[DFT (LDA)] IrBiTe in Pmn2₁, No. 31: calculated band gap Eg = 0.0 eV
[r²SCAN+rVV10] C₁₀H₁₀Br₂N₂Pd in C2/m, No. 12, -3% biaxial strain in the (100) plane: calculated band gap Eg = 2.3 eV
[HLE17] Ge₃Si₆C in R3m, No. 160, +2% biaxial strain in the (0001) plane: calculated band gap Eg = 0.0 eV
[DFT-HSE06] PbAg₂GeO₄ in I222, No. 23, at 4 GPa: calculated band gap Eg = 2.0 eV
[DFT-HSE06] Sr₂TeSe₂ in I4/mmm, No. 139, at 1 GPa: calculated band gap Eg = 1.5 eV
[GW (G₀W₀@r²SCAN)] ordered Zr₀.₅Ti₀.₅SeHBr in R3m, No. 160, -2.25% biaxial strain in the (0001) plane: calculated band gap Eg = 2.4 eV
[rev-vdW-DF2] orthorhombic GeSe, +1.5% biaxial strain in the (001) plane: calculated band gap Eg = 0.5 eV; vs lab value: unstrained GeSe (Pnma): band gap = 1.08 eV (indirect)
[OFR2] CoV in Pm-3m, -1% uniaxial strain along [110]: calculated band gap Eg = 0.0 eV
[DFT-HSE06] Sr₂Zn₂As₃ in C2/m, No. 12: calculated band gap Eg = 0.7 eV
[DFT-PBEsol] WMoRuIr₅ in Pmm2, No. 25: calculated band gap Eg = 0.0 eV
[DFT-HSE06] β-WB, +1.6% uniaxial strain along [010], other dimensions held: calculated band gap Eg = 0.0 eV; vs lab value: unstrained WB (Cmcm): band gap = 0 eV (a metal, no gap)
[DFT-PBEsol] CdMnS₂ in Cm, No. 8, +1% biaxial strain in the (100) plane: calculated band gap Eg = 1.2 eV; vs lab value: unstrained Mn0.5Cd0.5S (alloy): optical gap = 2.24 eV (powder, direct-gap plot, (αhν)^2, diffuse reflectance Tauc plot)
[HSE12] Zr₈W in I4/mmm, No. 139, +1% biaxial strain in the (001) plane, other dimensions held: calculated band gap Eg = 0.0 eV
[DFT-PBEsol] PdNi₂Zn in P4/mmm, No. 123: calculated band gap Eg = 0.0 eV
[vdW-DF-cx] Ni3Ag2CuSn2 in Pm: calculated band gap Eg = 0.0 eV
[WC] Ti3NbC2N2 in R-3m: calculated band gap Eg = 0.0 eV
[DFT-HSE06] Fe3GaN in Cmcm, +1% biaxial strain in the (001) plane: calculated band gap Eg = 0.0 eV
[DFT-HSE06] ordered Cs₂Rb₂Zn₀.₅Hg₀.₅Bi₂ in C2/m, No. 12, at 0.5 GPa: calculated band gap Eg = 0.9 eV
[SOGGA11] CoPSe in P2₁/c, No. 14, at 12 GPa: calculated band gap Eg = 0.0 eV
[ωB97X] ordered Ga₀.₇₅Al₀.₂₅P₀.₅Sb₀.₂₅As₀.₂₅ in P1, No. 1, at 2 GPa: calculated band gap Eg = 5.3 eV
[LDA (VWN)] Mn₂Ir in Fd3̄m, No. 227: calculated band gap Eg = 0.0 eV
[r²SCAN+D3(BJ)] C24H15F6O8PTe8 in P-1: calculated band gap Eg = 0.0 eV
[DFT-PBEsol] fluorite-type PtSn₂ in Fm3̄m, No. 225, -1.5% biaxial strain in the (111) plane: calculated band gap Eg = 0.0 eV
[DFT-HSE06] SrMnF6 in P312: calculated band gap Eg = 5.5 eV